First-principles data

DFT (r2SCAN) predicts that Sr2ZrAlO6 (space group Fm-3m) has a density of states within about 0.2 eV of the Fermi energy of 0.458 states/eV per atom. PET-MAD-S 1.6 (machine-learned potential) gives KTlZn2F6 (space group Fm-3m) a ΔE_f of -2.6 eV atom⁻¹. HSE06+BSE predicts that SnGe2SiS8 (space group P-4) has a ground-state direct-exciton binding energy of 0.461 eV, a lowest optically allowed excitonic transition energy of 3.162 eV and an index of refraction n at a wavelength of 589 nm accounting for electron-hole attraction of 2.560. LDA+U gives K2TiTeO6 (space group Fm-3m) (on the lattice of K2HfTeO6) (remark: doubtful) an average high-frequency dielectric constant of 5.504 and a directionally averaged long-wavelength refractive index of 2.346. When InTaO4 (P2/c) is measured, the highest zone-centre phonon is 829 cm⁻¹ (powder, Raman scattering). DFT (r2SCAN) gives InTaO4 (space group C2/m) (remark: without LO-TO splitting) a highest phonon wavenumber at q = 0 (without LO–TO splitting) of 911 cm^-1. hybrid DFT (HSE06) gives Sn3Te2I2 (space group C2/m) a mean Te–neighbor distance (5 nearest neighbors) of 3.131 Å. Measurements on GaCuO2 (R-3m) find a volume of 11.32 Å³/atom (diffraction). DFT (PBEsol) gives 2H-GaCuO2 (space group P63/mmc) a V/N of 11 A^3/atom. DFT (PBEsol) predicts that K2NiF4-type Ca2SiO4 (space group I4/mmm) (+2% biaxial strain in the (100) plane, other dimensions held) (remark: without LO-TO splitting) has a highest phonon wavenumber at q = 0 (without LO–TO splitting) of 725 cm^-1.